Calculated properties

| compound | symmetry | system | functional | remark | result | observed |
|---|---|---|---|---|---|---|
| Rb2AgInI4 | P2/m | - | PET-MAD-S 1.6 (machine-learned potential) | - | V/N 41.9 Å³ per atom | - |
| K2NaBi | P63/mmc | -3% biaxial strain in the (0001) plane | PBEsol | - | strain energy 8.191 meV per atom; average in-plane normal stress (+ tensile, − compressive) -1.187 GPa | - |
| BaHfBi2 | R-3m | +2% biaxial strain in the (0001) plane | HSE06 | - | V/N 34.8 Å³ per atom | - |
| In5As3Sb2 | R3m | - | PET-MAD-S 1.6+D3(BJ) (machine-learned potential) | - | lowest Γ-point phonon frequency excluding acoustic modes (imaginary reported as negative) 27.09 cm-1 | - |
| LiTeO3F | C2/m | - | rVV10 | - | B0 22 GPa | - |
| Zn4SSe3 | Pmmm | - | r2SCAN | - | formation energy per atom -0.56 eV/atom | - |
| Cs4Pt2S2TeSe | Cm | at 8 GPa | r2SCAN | - | a-axis lattice constant 8.028 Å; unit cell dimension b 10.24 Å; c lattice constant 7.431 Å; density ρ 7.319 g/cc; mean nearest-neighbour distance 2.772 Å; shortest Se nearest-neighbour distance 2.452 Å | - |
| 3R-tungsten disulfide | R3m | - | HSE06+D3 | - | lowest Γ-point phonon frequency excluding acoustic modes (imaginary reported as negative) 309.8 cm-1 | - |
| nickel oxide | R-3m | -0.75% uniaxial strain along [11-20] | r2SCAN | - | net magnetization 0.00 μ_B/atom | - |
| In4NP3 | R3m | +3% biaxial strain in the (0001) plane, other dimensions held | r2SCAN | - | mean nearest-neighbour distance 2.450 Å; shortest P nearest-neighbour distance 2.555 Å; maximum first-shell bond length around phosphorus 2.584 Å | - |
| Rb2K2OBr2 | I4/mmm | - | PBEsol | - | B0 16 GPa | - |
| zinc cyanamide | R-3m | - | LAK | - | V/N 11.0 Å³ per atom | ZnCN2 (I-42d): volume 13.16 Å³/atom (293 K, diffraction) |
| SnSb2S2Te2 | R3m | - | r²SCAN+rVV10 | - | a-axis lattice constant 4.139 Å; c lattice constant 40.04 Å; density ρ 5.715 g/cc; mean nearest-neighbour distance 2.875 Å | - |
| ErCu4Zn | F-43m | - | PET-OMat-S (machine-learned potential) | - | formation energy per atom -0.25 eV/atom | - |
| MgZnO2 | I41/amd | -2.25% biaxial strain in the (001) plane | PBEsol | - | strain energy 9.582 meV per atom; average in-plane normal stress (+ tensile, − compressive) -6.997 GPa | - |
| Zr2AuC | R-3m | - | SOGGA | - | V/N 16.5 Å³ per atom | - |
| hexagonal zinc sulfide | - | -3% uniaxial strain along [1-100] | r2SCAN | - | V/N 19.3 Å³ per atom | unstrained ZnS (P63mc): volume 19.81 Å³/atom (diffraction) |
| InAl4N5 | R-3m | - | r2SCAN | - | lowest Γ-point phonon frequency excluding acoustic modes (imaginary reported as negative) 122.3 cm-1; average lattice thermal conductivity at 300 K 18.37 W/(m K); κ_lat ⊥ c at 300 K 21.50 W/(m K); c-axis lattice thermal conductivity at 300 K 12.13 W/(m K); average lattice thermal conductivity of the isotopically pure crystal at 300 K 18.39 W/(m K) | - |
| HgSn4SeTe4 | I4mm | - | r2SCAN | - | V/N 30.9 Å³ per atom | - |
| Rb2CrF5 | P4/mmm | +3% biaxial strain in the (001) plane | PET-OMat-S+D3(BJ) (machine-learned potential) | - | V/N 20.4 Å³ per atom | unstrained Rb2CrF5 (Pnma): volume 16.11 Å³/atom (diffraction) |
| AlGeP | R3m | - | SCAN+rVV10 | - | V/N 21.1 Å³ per atom | - |
| Ba2Sn3O8 | C2/m | -0.75% biaxial strain in the (001) plane | HISS | - | V/N 15.8 Å³ per atom | - |
| Ga4As2BiP | I-4 | +0.8% biaxial strain in the (110) plane | r2SCAN | - | εzz (z normal to the (110) plane) -0.402 % | - |
| Sr2AlNbO6 | Fm-3m | - | HSE06+BSE | - | lowest direct exciton binding energy 0.756 eV; index of refraction at 589 nm (excitons included) 2.202 | - |
| L12 Pt3In | Pm-3m | - | HSE06 | doubtful: it includes the strain energy of another functional's geometry | formation energy per atom -0.52 eV/atom | - |
| CaLa2Hg3 | P4/mmm | - | r2SCAN | - | lowest Γ-point phonon frequency excluding acoustic modes (imaginary reported as negative) 41.65 cm-1 | - |
| zinc-blende GaSb | F-43m | +4.5% shear strain between [110] and [001] | vdW-DF2 | without LO-TO splitting | top zone-centre optical mode 188 cm-1 | unstrained GaSb (zinc blende, F-43m): highest zone-centre phonon 225.6 cm⁻¹ (Raman scattering) |
| anti-La2O3-type magnesium nitride | - | - | r²SCAN+D3(BJ) | - | calculated direct gap Eg,dir 2.340 eV | Mg3N2 (Ia-3): band gap 2.8 eV |
| phosphorus | R-3m | at 2 GPa | LDA | without LO-TO splitting | top zone-centre optical mode 576 cm-1 | P (orthorhombic A17 black phosphorus, Cmce) at ambient pressure: highest zone-centre phonon 467 cm⁻¹ (Raman) |
| BeCd2Se3 | Cc | - | TASK | - | effective mass of electrons 0.19 m₀ | - |
| LiAuP2 | Cm | - | PBEsol+D3(BJ) | doubtful: this method may have relaxed the cell to another structure than the given one | formation energy per atom -0.27 eV/atom | - |
| Heusler MnCo2Si | - | -0.5% biaxial strain in the (001) plane | PBEsol | - | V/N 10.7 Å³ per atom | unstrained MnCo2Si (Fm-3m): volume 11.09 Å³/atom (diffraction) |